[PW91] BiNbO₆Sr₂ [Pmm2, orthorhombic]: volume = 17.6 Å³/atom
[PBE] AlAs₆Ga₅ [Cm, monoclinic], -1% biaxial strain in the (001) plane: volume = 23.6 Å³/atom
[SevenNet-l3i5+D3(BJ) (machine-learned potential)] BaO₆SrZr₂ [Amm2, orthorhombic]: volume = 14.9 Å³/atom
[SevenNet-l3i5+D3(BJ) (machine-learned potential)] GeSiO4 [Cmmm], +1% biaxial strain in the (001) plane: volume = 8.8 Å³/atom
[PBE] Al₃N₄Sc [Cm, monoclinic], Cm order with 42% unlike pairs: volume = 11.6 Å³/atom
[PBEsol] MgMn₄S₆ [R3̄, rhombohedral], -2.4% biaxial strain in the (0001) plane: volume = 14.7 Å³/atom
[PBE] MoN₂Ta [P3̄m1, trigonal]: volume = 10.4 Å³/atom
[PBE] CuNi [Cmmm, orthorhombic], at 6 GPa: volume = 11.0 Å³/atom
[SevenNet-0 (machine-learned potential)] CuAuSn8 [C222]: volume = 25.5 Å³/atom
[PBE] Ge₂O₆ScTa [Fm3̄m, cubic]: volume = 13.1 Å³/atom
[PET-OMat-S+D3(BJ) (machine-learned potential)] chromium(II) iodide (CrI₂) [P2₁, monoclinic], +4.5% biaxial strain in the (010) plane: volume = 33.5 Å³/atom; vs experiment: unstrained CrI2 (Cmc21): volume 33.43 Å³/atom (diffraction)
[PBE] Bi₂GeS₂Te₂ [I4̄m2, tetragonal], at 8 GPa: volume = 25.1 Å³/atom
[PBEsol] In₃P₂Sb [P3m1, trigonal]: volume = 28.3 Å³/atom
[PBE] Ni [Fm-3m]: volume = 10.9 Å³/atom; vs experiment: volume 10.94 Å³/atom (293 K, diffraction)
[PET-OMAD-S+D3(BJ) (machine-learned potential)] SSeZr [P3m1, trigonal]: volume = 21.5 Å³/atom
[rVV10] Al₄In₂N₃Sb₃ [P3m1, trigonal]: volume = 19.9 Å³/atom